Simulation summary

[hybrid DFT (HSE06)] hcp Cu, under biaxial strain of +4.5% in the (0001) plane: volume = 12.8 Å³/atom; vs lab value: unstrained Cu (Fm-3m): volume = 11.60 Å³/atom (diffraction)
[hybrid DFT (HSE06)] Cd5Zn2Se7 in R3m, +1.5% biaxial strain in the (0001) plane: calculated smallest direct gap = 1.551 eV, energy relative to the unstrained cell = 3.015 meV/atom, mean in-plane stress, positive in tension = 1.338 GPa
[MN12-SX] Cr4BC in I422: density of states within about 0.2 eV of the Fermi level = 0.408 states/eV per atom
[rMS-RPBEl] L12 TiPt3 in Pm-3m (remark: doubtful): density of states within about 0.2 eV of the Fermi level = 0.359 states/eV per atom
[SevenNet-l3i5 (machine-learned potential)] Cu3Si2GeP6 in C2: shear modulus (Hill average) = 27.56 GPa, Young's modulus (Hill average) = 74.95 GPa, Poisson's ratio (Hill average) = 0.360, longitudinal speed of sound in a polycrystal = 5.744 km/s, transverse speed of sound in a polycrystal = 2.690 km/s, elastic Debye temperature = 341.8 K
[DD-r2SCANH] CaGa4O7 in C2/c: calculated band gap = 5.92 eV
[N12] MnNi2 in C2/m, +2.25% uniaxial strain along [010], other dimensions held: density of states within about 0.4 eV of the Fermi level = 1.220 states/eV per atom, largest spin moment on one atom = 3.006 μB
[DFT (LDA)] CdSn3O4 in I4mm (remark: doubtful: it includes the strain energy of another functional's geometry): energy of formation = -1.43 eV/atom
[hybrid DFT (HSE06)] TaNb2WC4 in R3m, R3m ordering, 10% unlike pairs (remark: doubtful: it includes the strain energy of another functional's geometry): energy of formation = -0.46 eV/atom
[MACE-MPA-0+D3(BJ) (machine-learned potential)] TeSbCl in P3m1: energy of formation = -0.53 eV/atom
[DFT (r2SCAN)] MgHg5S3Te3 in P3m1: shear modulus (Hill average) = 12.02 GPa, Young's modulus (Hill average) = 33.18 GPa, elastic constant C11 = 62.44 GPa, elastic constant C12 = 39.92 GPa, elastic constant C13 = 32.75 GPa, elastic constant C33 = 80.66 GPa
[DFT (r2SCAN)] Au2CuAlTe4 in C2: volume = 28.6 Å³/atom
[LDA (VWN)] Ta3Ni in Pm-3n, with the lattice vectors of Ta3Ru: net moment = 0.00 μB/atom
[TM] Rb2Ga2PbSn in P4mm (remark: doubtful: it includes the strain energy of another functional's geometry): energy of formation = -0.16 eV/atom
[MACE-MPA-0+D3(BJ) (machine-learned potential)] R-Nb2O5 in C2/m, -2% biaxial strain in the (010) plane: energy relative to the unstrained cell = 9.185 meV/atom, mean in-plane stress, positive in tension = -5.274 GPa
[DFT (PBEsol)] Cr2FeN in P63/mmc: volume = 9.4 Å³/atom